DFT results

## ordered In$_{0.5}$Ga$_{0.5}$N (space group R-3m), (11-20)-oriented surface, 6.3 Å thick film
GGA-PBEsol results
surface energy per unit area: 1.44 J m⁻²

## ordered Hf$_{0.5}$Zr$_{0.5}$O$_2$ (space group C2/m)
DFT-LDA results
remark: doubtful: it includes the strain energy of another functional's geometry
formation energy per atom: -3.86 eV/atom

## LiGaO2 (space group P4/mmm)
GGA-PBEsol results
compression modulus: 180 GPa

## BiSr$_2$ (space group I4/mmm), (100)-oriented surface, 10.1 Å thick film
GGA-PBEsol results
⟨d$_{NN}$⟩: 3.357 angstrom
film thickness measured between the outermost atomic centers: 8.863 angstrom
min. internuclear distance: 3.203 angstrom

## ordered Zr$_{0.5}$Ti$_{0.5}$Si (space group Pmn2$_1$), neutral Zr-site vacancy, 32 atoms per supercell
GGA-PBE results
density of states N(E) averaged over approximately E$_F$ ± 0.4 eV: 0.473 states/eV per atom

## 2H-WTe$_2$ (space group P6$_3$/mmc), 2D sheet, layer count 4
rev-vdW-DF2 results
⟨d$_{NN}$⟩: 2.736 angstrom

## B2 AlNi
GGA-PBE results
density of states N(E) averaged over approximately E$_F$ ± 0.4 eV: 0.443 states/eV per atom
highest Γ-point phonon frequency of the simulation cell: 344.1 cm⁻¹

## Mg$_3$F$_2$Br$_4$ (space group I4/mmm), Br-site S, 1 in every 16 substituted
r²SCAN results
net spin magnetic moment per cell: 1 μ_B
largest local magnetic moment (spin contribution): 0.507 μ_B

## Al$_2$ScGaO$_6$ (space group P2$_1$/c)
MACE-MPA-0 (machine-learned potential) results
formation energy per atom: -2.82 eV/atom

## β-SbO$_2$, (001)-oriented surface, 9.1 Å thick film
r²SCAN results
surface energy per unit area: 1.77 J m⁻²

## SnInAu (space group P3m1), (11-20)-oriented surface, 5.6 Å thick film
GGA-PBE results
surface energy per unit area: 0.47 J m⁻²

## GeAsSe, neutral Se on the Ge site (site 1 of 2) in a sheet, 24-atom simulation cell, with respect to the elemental phases
GGA-PBE results
defect formation enthalpy ΔH$_f$: 1.91 eV

## ordered Mg$_{0.75}$Zn$_{0.25}$O (space group Pmm2), O-site F (site 3 of 4), 1 in every 16 substituted
DFT-LDA results
remark: doubtful: it includes the strain energy of another functional's geometry
energy of substitution: 0.98 eV

## PtPd3Ni2Si3 (space group Amm2)
GGA-PBE results
density of states N(E) averaged over approximately E$_F$ ± 0.4 eV: 0.225 states/eV per atom

## trigonal Te, I substitutional, 11.1% I doping, +1% biaxial strain in the (0001) plane
r2SCAN+rVV10 results
calculated HOMO-LUMO gap: 0.000 eV

## ZnAlInO$_4$ (space group R3m), (11-20)-oriented surface, 6.6 Å thick film
PBE+D3 results
ionization potential: 6.29 eV

## Be2Cr (space group P63/mmc)
DFT-LDA results
remark: doubtful
density of states N(E) averaged over approximately E$_F$ ± 0.4 eV: 0.388 states/eV per atom

## TaSSe (space group P2$_1$/m), 2D sheet, layer count 2
PBE+D3(BJ) results
workfunction: 4.88 eV

## WNbSi$_4$ (space group Cmmm), (100)-oriented surface, 9.1 Å thick film
GGA-PBEsol results
⟨d$_{NN}$⟩: 2.579 angstrom
film thickness measured between the outermost atomic centers: 6.969 angstrom
min. internuclear distance: 2.505 angstrom

## ZrAsBr (space group P3m1)
GGA-PBEsol results
remark: doubtful: it includes the strain energy of another functional's geometry
formation energy per atom: -1.00 eV/atom

## AgKBr$_2$ (space group P-3m1), (10-10)-oriented surface, 14.7 Å thick film
PW91 results
surface energy per unit area: 0.14 J m⁻²

## Al$_2$Hf$_6$CN (space group C2/m)
GGA-PBEsol results
formation energy per atom: -0.83 eV/atom

## Fe$_2$O$_3$ (space group R-3c)
GGA-PBE results
formation energy per atom: -1.19 eV/atom
observed: formation enthalpy -824.2 kJ/mol, or -1.708 eV/atom (haematite, 298.15 K)

## WSSe (space group Pm), sheet, 1 layer
PBE+D3(BJ) results
⟨d$_{NN}$⟩: 2.456 angstrom
distance between the outermost atomic planes: 3.264 angstrom
a: 3.222 angstrom

## GeSi3O8 (space group C2)
GGA-PBEsol results
a: 7.114 angstrom
b-axis lattice constant: 7.108 angstrom
lattice constant c: 7.008 angstrom
D$_{calc}$: 2.670 g cm⁻³
⟨d$_{NN}$⟩: 1.633 angstrom
mean nearest-neighbour (NN) distance of germanium for a coordination number of 4: 1.742 angstrom

## ordered Ga$_{0.5}$Al$_{0.5}$P$_{0.5}$Sb$_{0.5}$, (11-20)-oriented film, thickness t ≈ 8 Å (ordered-cell indices), Bi substitution at the outermost Sb sites
HSE06@PBE results
calculated direct band gap: 1.601 eV

## PtTiSi (space group Pnma)
optB88-vdW results
calculated E$_g$: 0.00 eV

## YOCl (space group P4/nmm), (101)-oriented surface, 13.2 Å thick film
DFT-LDA results
⟨d$_{NN}$⟩: 2.386 angstrom
film thickness measured between the outermost atomic centers: 14.28 angstrom
min. internuclear distance: 2.104 angstrom

## Au$_3$Sc (space group P6$_3$/mmc), neutral Sc interstitial, in the scandium-rich limit, using a cell of 24 atoms
SevenNet-l3i5 (machine-learned potential) results
defect formation enthalpy ΔH$_f$: 0.91 eV

## Ga$_3$InC$_3$ (space group P-6m2), (11-20)-oriented surface, 6.9 Å thick film
PET-OMat-S (machine-learned potential) results
surface energy per unit area: 1.24 J m⁻²

## LaY3O6 (space group Cm), (010) surface, 5.5 Å film
GGA-PBEsol results
ionization potential: 3.94 eV

## M'-TaYO$_4$, (010)-oriented surface, 5.4 Å thick film
GGA-PBEsol results
calculated E$_g$: 4.66 eV
observed: bulk TaYO4 (P2/c): band gap 5.1 eV (powder, absorption edge and luminescence excitation)